formula & symmetry & case & method & remark & result & measured \\
\hline
FePt$_2$Ni & P4/mmm & +0.5% biaxial strain in the (001) plane & PBEsol & - & average volume per atom 13.2 Å^3/atom & - \\
Ni$_3$Co$_4$Ge$_2$ & P$\bar{3}$m1 & - & HISS & - & N(E) within ~0.2 eV of E$_F$ 0.221 states/eV per atom; spin polarization near the Fermi level -12.46 %; maximum spin magnetic moment on a single atom 1.961 Bohr magnetons & - \\
Ga$_3$AlBP$_5$ & Imm2 & - & PBEsol & doubtful & ε$_s$ 12.5 & - \\
SrTiNiAs$_2$ & I$\bar{4}$m2 & - & optB86b-vdW & - & heat of formation -0.91 eV atom⁻¹ & - \\
InGa$_5$AlP$_7$ & R3m & - & PET-MAD-S 1.6 (machine-learned potential) & - & elastic stiffness c44 39.19 GPa; Poisson's ratio (Voigt–Reuss–Hill average) 0.253; Vickers hardness H$_V$ from an empirical formula 6.775 GPa; longitudinal wave speed c$_L$ in a polycrystal 5.834 km/s; shear sound speed (polycrystalline) 3.353 km/s; θ$_D$ from the mean sound velocity 401.8 K & - \\
In2GaAl2N5 & R3m & - & PBEsol & doubtful & average high-frequency dielectric constant 6.636; lattice thermal conductivity at 300 K, averaged over x, y and z 60.63 W m⁻¹ K⁻¹; lattice thermal conductivity perpendicular to the c axis at 300 K 76.73 W m⁻¹ K⁻¹; c-axis lattice thermal conductivity at 300 K 28.43 W m⁻¹ K⁻¹; average lattice thermal conductivity of the isotopically pure crystal at 300 K 62.47 W m⁻¹ K⁻¹; direction-averaged n(0) 2.576 & - \\
Co$_2$NiAl & P4/mmm & - & PBEsol & - & average volume per atom 11.0 Å^3/atom & - \\
BaInGeH & P3m1 & on the lattice of SrInGeH & HSE06 & doubtful: two programs disagree under PBEsol; without LO-TO splitting & highest optical phonon frequency at Γ 1062 1/cm & - \\
In2Ga3Sb5 & Imm2 & - & PET-OMat-S (machine-learned potential) & - & average volume per atom 32.5 Å^3/atom & - \\
Zr$_4$ZnAg$_3$In$_4$ & Imm2 & - & PET-MAD-S 1.6 (machine-learned potential) & - & heat of formation -0.27 eV atom⁻¹ & - \\
AuMg$_2$GaO$_4$ & I$\bar{4}$2m & on the lattice of AgMg2GaO4 & HSE06 & - & calculated band gap E$_g$ 1.25 eV & - \\
CuC2N2S2 & P-1 & - & HSE06+D3(BJ) & not the ground state & calculated band gap E$_g$ 1.88 eV & band gap = 1.3 eV (triclinic chain structure, powder, diffuse reflectance) \\
SrCaAg2Cu2Si4 & C222 & - & MACE-MPA-0 (machine-learned potential) & - & average volume per atom 18.7 Å^3/atom & - \\
NiCoO$_2$ & R$\bar{3}$m & +3.6% biaxial strain in the (0001) plane & r2SCAN-L & - & average volume per atom 10.1 Å^3/atom & - \\
BaSrZn2Sn2 & P-3m1 & - & PBEsol & - & elastic stiffness c33 43.00 GPa; elastic stiffness c44 29.87 GPa; orientationally averaged unscreened plasma frequency 1.584 eV; ħω_p,ab 1.850 eV; directionally averaged resistivity–mean free path product 77.89 10⁻¹⁶ Ω m²; resistivity–mean free path product in the basal plane 59.26 10⁻¹⁶ Ω m² & - \\
Ca$_2$CuO$_2$Cl & R$\bar{3}$m & - & r2SCAN & - & lowest Γ-point phonon frequency excluding acoustic modes (imaginary reported as negative) 83.42 1/cm; lattice thermal conductivity at 300 K, averaged over x, y and z 6.350 W m⁻¹ K⁻¹; lattice thermal conductivity perpendicular to the c axis at 300 K 6.857 W m⁻¹ K⁻¹; c-axis lattice thermal conductivity at 300 K 5.337 W m⁻¹ K⁻¹; average lattice thermal conductivity of the isotopically pure crystal at 300 K 6.526 W m⁻¹ K⁻¹ & - \\
CdGaSbS & R3m & - & MACE-MPA-0 (machine-learned potential) & - & highest Gamma-point phonon wavenumber of the calculated cell 263.4 1/cm & - \\
Rb4Na2AsP & P-6m2 & - & HSE06 & - & average volume per atom 35.3 Å^3/atom & - \\
SnN$_3$Cl & P2$_1$/m & - & PBEsol & without LO-TO splitting & highest optical phonon frequency at Γ 2088 1/cm & - \\
TaNb$_2$Si$_6$ & C222 & - & OFR2 & doubtful: it includes the strain energy of another functional's geometry & heat of formation -0.50 eV atom⁻¹ & - \\
TaRuNiCu & Pmmm & -2.4% biaxial strain in the (001) plane, other dimensions held & HSE06 & without LO-TO splitting & highest optical phonon frequency at Γ 282 1/cm & - \\
CoTe & P6$_3$/mmc & - & MACE-MPA-0 (machine-learned potential) & - & average volume per atom 17.7 Å^3/atom & - \\
Co3Ni & Pm-3m & at 3 GPa & MEAM (force field) & - & average volume per atom 10.8 Å^3/atom & - \\
MnB$_4$ & Pnnm & - & SevenNet-0 (machine-learned potential) & - & average volume per atom 7.2 Å^3/atom & MnB4 (C2/m): volume = 7.33 Å³/atom (diffraction) \\
VSnS$_2$Se$_2$ & P$\bar{3}$m1 & on the lattice of NbSnS2Se2 & rVV10+SOC & - & magnetization M 0.18 μB/atom & - \\
FeGa$_2$Te$_4$ & P$\bar{4}$2m & -3.6% uniaxial strain along [001] & HISS & not the ground state & calculated band gap E$_g$ 1.17 eV & - \\
HfTiC2 & Pmmn & on the lattice of HfZrC2 & r2SCAN & - & electrical resistivity at 300 K 36.0 uOhm cm & - \\
CaZnO$_2$ & Cmcm & - & rigid-ion Morse (force field) & - & average volume per atom 12.4 Å^3/atom & - \\
Ag$_2$HgGeTe$_4$ & I$\bar{4}$2m & - & LDA & doubtful: it includes the strain energy of another functional's geometry & heat of formation -0.03 eV atom⁻¹ & - \\
Au$_3$InSnBi & R3 & - & HISS+SOC & - & N(E) within ~0.2 eV of E$_F$ 0.297 states/eV per atom & - \\
SrZn$_2$Ag$_3$ & P6/mmm & - & MACE-MPA-0 (machine-learned potential) & - & average volume per atom 21.3 Å^3/atom & - \\
Pd$_3$TeS$_3$Se$_2$ & P3m1 & on the lattice of Pt3TeS3Se2 & HSE06+D3(BJ) & - & N(E) within ~0.2 eV of E$_F$ 0.262 states/eV per atom & - \\